[HSE06] ZrPtSe2Te2 [P3m1], neutral Se vacancy (site 3 of 4), 36-atom cell: near-Fermi-level density of states (DOS, window half-width ≈ 0.4 eV) = 0.333 states/eV per atom
[MACE-MPA-0 (machine-learned potential)] lanthanum pyrosilicate (La₂Si₂O₇) [#12]: atomic volume = 15.0 Å³/atom [expt.: La2Si2O7 (P-1): volume = 13.17 Å³/atom (diffraction)]
[AM05] Ag4BiSb [F-43m], neutral Ag-on-Sb antisite, 48-atom cell, from the pure elements (remark: doubtful: it includes the strain energy of another functional's geometry): defect formation energy = 0.03 eV
[r2SCAN] Sc₄Ta₂B₃C [#1]: atomic volume = 15.9 Å³/atom
[HSE06] Cs2CuAuCl2Br4 [I4/mmm], (100) surface, 7.5 Å film: E_vac − E_VBM = 6.66 eV
[r2SCAN+rVV10] D022 TaPd₃ [#139], tantalum-site lead (PbTa), on 1 of 9 sublattice sites (remark: doubtful: it includes the strain energy of another functional's geometry): energy of substitution = 1.05 eV
[PBEsol] Fr₂Ni₃S₄ [#69], neutral interstitial francium (Frᵢ), 36-atom cell, chemical potentials of the pure elements: defect formation energy = 1.53 eV
[HSE03] Ni₅InSn₂ [#65]: theoretical E_gap = 0.00 eV